Relaxed structures from a DFT study of cubic BN (F-43m) with Cd on 6.25% of the B sites (5.3×10²¹ cm⁻³); periodic array of neutral dopants, at the undoped r2SCAN lattice

They can include metastable forms, forms that only their symmetry keeps from distorting, and reference structures, such as a clean host or a free molecule. Many lattices were held, and may come from another functional.

A doped cell (CdB15N16, net moment 1 μB), relaxed in r2SCAN on the undoped crystal's lattice:
{"group": "I-43m", "cell": {"a": 7.219}, "sites": [["B", "6b", 0, 0, 0.5], ["B", "24g", 0.0059, 0.2554, 0.2554], ["Cd", "2a", 0, 0, 0], ["N", "8c", 0.1541, 0.1541, 0.1541], ["N", "24g", 0.1198, 0.1198, 0.6255]]}
